Simulation summary

* arsenic(III) sulfide [P2<sub>1</sub>/c], (010) surface plane, against: water: band alignment (HSE06, as a correction to r2SCAN+rVV10) HER driving force of conduction-band electrons at pH 7 from HSE06 0.41 eV, HSE06 driving force for water oxidation at pH 7 0.88 eV, lesser of the H₂ and O₂ evolution margins in neutral water at the lowest-energy facet with the HSE06 hybrid functional 0.41 eV
* Cs<sub>3</sub>LuH<sub>6</sub> [P-1], (101) surface plane: HSE06, as a correction to r2SCAN HSE06 E<sub>vac</sub> − E<sub>VBM</sub> at the most stable surface 4.04 eV, electron affinity (EA) from the HSE06 hybrid functional 0.33 eV
* Y<sub>2</sub>Be<sub>2</sub>SiO<sub>7</sub> [P2<sub>1</sub>]: r2SCAN crystal density 4.35 g/cc, E<sub>coh</sub> per atom 6.75 eV per atom [lab value: Y2Be2SiO7 (P-421m): density 4280 kg/m³, or 4.28 g/cm³]
* NaZn<sub>3</sub>GaS<sub>5</sub> [P2<sub>1</sub>2<sub>1</sub>2<sub>1</sub>]: r2SCAN+rVV10 mean surface energy of the equilibrium morphology 0.64 J m⁻², fractional area of the dominant set of symmetry-equivalent faces on the Wulff polyhedron 29 %, Wulff shape flatness 1.14, crystal elongation from the Wulff construction 1.01, ECS sphericity 0.94, formation energy ΔE<sub>f</sub> for a 5 nm crystallite -0.894 eV per atom
* Hg2SnSiP4 [I-4], Na on Hg's site: a hydrogen-like model (on r2SCAN's band mass) (remark: a hydrogen-like estimate) min(E<sub>T</sub> − E<sub>V</sub>, E<sub>C</sub> − E<sub>T</sub>) for the deepest defect level 0.02 eV, E<sub>A</sub> − E<sub>V</sub> of the dopant 0.02 eV
* CaHgSn<sub>2</sub>P<sub>2</sub> [P-3m1]: r2SCAN mean atomic volume 25.8 Å³/atom
* Y<sub>2</sub>HfTe<sub>4</sub>S [Pnma]: HSE06 computed band gap 1.25 eV
* Lu2Si2O7 [C2/m]: PBEsol ΔSCF, scaled to measurement estimated lowest 4f→5d absorption energy of Ce³⁺ 3.54 eV